Computed values

Task: estimate the r²SCAN result for V4Au2C3 (vanadium gold carbide) (space group P-3m1).
Answer: bulk modulus B 223 GPa

Q: What does r²SCAN give for the CsNbB2O6 (010) surface (space group Pmn21)?
A: The ionization energy is 6.2 eV.

Task: estimate the r²SCAN result for an O interstitial in Ti13Nb3As12 (titanium niobium arsenide) (space group R3).
Answer: O binding energy (one added atom) 2.03 eV, lattice volume expansion due to a single oxygen interstitial 12.0 Å³ and net cell magnetic moment change ΔM for one added O atom 2.27 Bohr magnetons

Q: What does HSE06 give for CsTbBr4 (cesium terbium bromide) (space group P-1) (remark: 4f levels left out)?
A: The theoretical band-gap energy is 4.9 eV.

Task: estimate the r²SCAN result for a (11-20)-oriented surface of Er-Ir-Al compound ErIr2Al3 (space group P6/mmm).
Answer: surface formation energy 1.8 J/m2

Q: What does r²SCAN give for the Li-Ni-Sn compound LiNi5Sn3 (space group P6322) (remark: the magnetic order is undecided)?
A: The total magnetic moment per atom is 0.0 μB per atom.

Q: What does HSE06 give for cesium oxalate (Cs2C2O4) (space group P21/c)?
A: The theoretical minimum direct band gap is 5.93 eV and the theoretical band gap with SOC is 5.89 eV.

Q: What does r²SCAN give for the ordered Mg0.5Zn0.5Te (100) surface (space group I-42d)?
A: The surface formation energy is 0.5 J/m2.

Q: What does r2SCAN+rVV10 give for SrBe4SnO7 (space group P63mc)?
A: The D_calc is 4.96 g/cm³, the E_compound − E_competing phases is -30 meV/atom and the cohesive energy per atom is 6.02 eV atom⁻¹.

Task: estimate the DD-r2SCANH with spin-orbit coupling result for CsYO2 (cesium yttrium oxide) (space group P63/mmc).
Answer: theoretical band-gap energy 5.4 eV

Task: estimate the r²SCAN result for ScZr2N3 (space group Pnma).
Answer: heat of formation -2.1 eV atom⁻¹

Task: estimate the r2SCAN+rVV10 result for KNa(HNO3)4(NO3)2 (space group P1).
Answer: G 5 GPa and E-modulus 14 GPa

Q: What does r2SCAN+rVV10 give for SnNb7S16 (tin niobium sulfide) (space group Pmma)?
A: The heat of formation is -1.1 eV atom⁻¹.

Task: estimate the r²SCAN result for V3W13SnAs (space group P4mm).
Answer: elongation of the equilibrium crystal habit 1 and proportion of the equilibrium particle surface occupied by the dominant facet type 69 %

Task: estimate the r²SCAN result for a (113)-oriented surface of Pr4Cu2Te3 (praseodymium copper telluride) (space group C2/m).
Answer: surface formation energy 0.6 J/m2

Task: estimate the r²SCAN result for the La-Pd-Be compound LaPd3Be2 (space group P6/mmm).
Answer: D_calc 8.43 g/cm³, E_compound − E_competing phases -15 meV/atom, cohesive energy per atom 4.66 eV atom⁻¹ and N(EF) 0.38 per eV per atom

Task: estimate the r²SCAN result for the (31-1) surface of Mg2As2O7 (space group C2) (remark: may be polar).
Answer: surface formation energy 1.0 J/m2

Task: estimate the r2SCAN+rVV10 result for a (001)-oriented surface of Ta-Re-Au compound Ta2ReAu2 (space group I4/mmm).
Answer: electron work function 5.3 eV

Q: What does r²SCAN give for KAl3O5 (potassium aluminum oxide) (space group P212121)?
A: The energy gain upon hole self-trapping is 0.82 eV and the depth of the in-gap state of the self-trapped hole is 2.20 eV.

Q: What does r²SCAN give for ScHfCo6B4 (scandium hafnium cobalt boride) (space group Pmmm)?
A: The volume per atom is 10 A^3/atom.

Task: estimate the r²SCAN result for CsPd2Rh2O8 (cesium palladium rhodium oxide) (space group P21/m) (remark: the magnetic order is undecided).
Answer: total magnetic moment per atom 0.1 μB per atom

Q: What does r²SCAN give for Na2Ca4(O2)5 (space group P21/c)?
A: The D_calc is 3.05 g/cm³, the E_compound − E_competing phases is 37 meV/atom and the cohesive energy per atom is 4.33 eV atom⁻¹.

Task: estimate the r2SCAN+U result for Al3UMo4O20 (aluminum uranium molybdenum oxide) (space group P-1) (remark: the magnetic order is undecided).
Answer: maximum local moment m_max 0.71 Bohr magnetons, magnetization 0.03 T and energetic preference for ferromagnetism over the lowest-lying alternative ordering 0.0 meV per magnetic atom

Q: What does HSE06 give for MgBe2N2 (space group P-3m1)?
A: The theoretical band-gap energy is 5.4 eV.

Task: estimate the r2SCAN+rVV10 result for wurtzite MgTe (space group P63mc).
Answer: total magnetic moment per atom 0.0 μB per atom

Task: estimate the r²SCAN result for RaHfN2 (radium hafnium nitride) (space group Pbca).
Answer: bulk modulus B 76 GPa

Task: estimate the r²SCAN result for the Ru-Ir compound Ru3Ir (space group Pm-3m).
Answer: D_calc 15.02 g/cm³, E_compound − E_competing phases 83 meV/atom, cohesive energy per atom 6.48 eV atom⁻¹ and N(EF) 0.83 per eV per atom

Q: What does r²SCAN give for Cd6HfO8 (cadmium hafnium oxide) (space group Fm-3m)?
A: The volume per atom is 14 A^3/atom.

Task: estimate the r²SCAN result for Mg3Ti4N4 (space group P-3m1).
Answer: total magnetic moment per atom 0.0 μB per atom

Task: estimate the r2SCAN+rVV10 result for Ti5Re4Hg3 (space group P4/mmm).
Answer: G 33 GPa and E-modulus 92 GPa

Q: What does r2SCAN+rVV10 give for rock-salt lead telluride?
A: The volume per atom is 34 A^3/atom.
Measurements on it find a volume of 33.60 Å³/atom (diffraction).

Task: estimate the an independent-particle absorption spectrum (r2SCAN, shifted to HSE06's gap) result for Gd8Si4O19 (space group P1) (gap: HSE06, wavelength: 589, thickness: 500).
Answer: theoretical offset of the absorption edge above Eg 0.01 eV, index of refraction at 589 nm 1.93 and optical birefringence at 589 nm 0.040